When silver cadmium aluminum sulfide (AgCd2AlS4) in Pmn2_1 is calculated with r2SCAN+rVV10, the bulk modulus K is 67 GPa.
When the (100) surface of GeO5Y2 in C2/c is calculated with DFT-r2SCAN, the E_vac − E_VBM is 6.14 eV.
We ran DFT-r2SCAN on RaS5Si2 in I-42d and found that its ΔEf is -1.27 eV per atom.
When ordered AcTe0.5Se0.5 in Fd-3m is calculated with r2SCAN+rVV10, the V/N is 34.1 Å³/atom.
When strontium tin arsenide (SrSnAs) in P4/nmm is calculated with DFT-PBEsol, the V/N is 29.2 Å³/atom.
When Zr4Mn3Fe3Pd2 in P-6m2 is calculated with DFT-r2SCAN, the mean E_vac for a set of vacancies is 2.22 eV.
We ran DFT-r2SCAN on the (20-21) surface of YCo3B2 in P6/mmm and found that its surface formation energy is 2.40 J/m^2.
We ran DFT-r2SCAN on Ti2Nb2Al4Si2C9 in P-3m1 and found that its mass density is 4.46 g cm⁻³, its E_compound − E_competing phases is 71 meV per atom, its atomisation energy per atom is 6.45 eV per atom and its N(EF) is 0.19 per eV per atom.
We ran DFT-r2SCAN on intermetallic LiRhAl2 in Fm-3m and found that its V/N is 13.4 Å³/atom. As measured, it has a volume of 13.35 Å³/atom (diffraction).
We ran LAK on Ba20Ca20Mg19P38Si3 in Cm and found that its mass density is 3.26 g cm⁻³ and its E_compound − E_competing phases is 30 meV per atom.
When scandium titanium oxide (Sc2TiO5) in Cmc2_1 is calculated with DFT-r2SCAN, the ΔEf is -3.68 eV per atom.
We ran the study of a defect in HSE06 (with r2SCAN's lattice and size correction) on interstitial H in TiSi2O6 in C2 and found that its HSE06 donor level of Hi below the conduction band minimum is 2.16 eV, its defect acceptor ionization energy EA − EV calculated with HSE06 is 5.48 eV, its ionisation energy of the defect's deepest level with respect to the nearer band edge (HSE06) is 2.16 eV and its E_f(H_i⁺, EF = E_VBM) from HSE06 referenced to H2(g) is -2.32 eV.
We ran HSEsol on Mg16STe31Zn16 in Cmm2 and found that its mass density is 4.65 g cm⁻³ and its E_compound − E_competing phases is 28 meV per atom.
We ran r2SCAN+rVV10 on the (110) surface of lanthanum copper antimonide (La3Cu3Sb4) in I-43d (remark: about 1.0 eV more on a face of like energy) and found that its electron affinity Eea calculated with a semilocal XC functional is 3.20 eV and its ionisation energy I at the semilocal level is 3.60 eV.
We ran DFT-r2SCAN on the (20-23) surface of Re2C in P63/mmc and found that its work function Φ is 4.95 eV.
We ran a learned potential, on slabs that it relaxed and DFT didn't on S6TeZn5 in P4_2/mmc and found that its average surface energy of the equilibrium crystal shape from slabs relaxed with a machine-learned potential rather than DFT is 0.21 J/m^2, its surface area share of the dominant form in the equilibrium morphology (slabs relaxed by ML potential, not DFT) is 76 %, its flatness of the Wulff construction from slabs optimized with a machine-learned interatomic potential and not with DFT is 6.38, its Wulff shape elongation (MLIP-relaxed slabs, no DFT relaxation) is 1 and its Wulff particle sphericity Ψ (surface slabs relaxed by a machine-learning force field, not DFT) is 0.54.
We ran r2SCANh on Zn3Be8SiTe12 in P1 and found that its V/N is 24.8 Å³/atom.
When rubidium tungsten oxide (RbW2O6) in Fd-3m is calculated with DFT-r2SCAN, the net magnetic moment μ is 0.11 Bohr magnetons per atom.
When IrOsSSbSeTe in Pc (spin-restricted) is calculated with r2SCAN+rVV10, the calculated minimum vertical gap between the valence and conduction bands is 0.93 eV.
We ran DFT-r2SCAN on potassium iridium oxide (K3IrO5) in P1 (spin-restricted) and found that its ΔEf is -1.26 eV per atom.
When zinc-blende AsGa in F-43m is calculated with DFT-r2SCAN, the bulk modulus K is 72 GPa. Measurements on AsGa (F-43m) find a bulk modulus of 75 GPa (cubic).
When zirconium niobium silicide (Zr2Nb3Si4) in P2_1/c is calculated with DFT-r2SCAN, the mass density is 6.34 g cm⁻³, the E_compound − E_competing phases is -87 meV per atom, the atomisation energy per atom is 6.41 eV per atom and the N(EF) is 0.32 per eV per atom.
We ran r2SCAN+U on calcium copper oxide (Ca7Cu17O24) in Pmm2 and found that its ΔEf is -1.51 eV per atom.
We ran DFT-r2SCAN on HSi3Y5 in P6_3/mcm and found that its net magnetic moment μ is 0.00 Bohr magnetons per atom.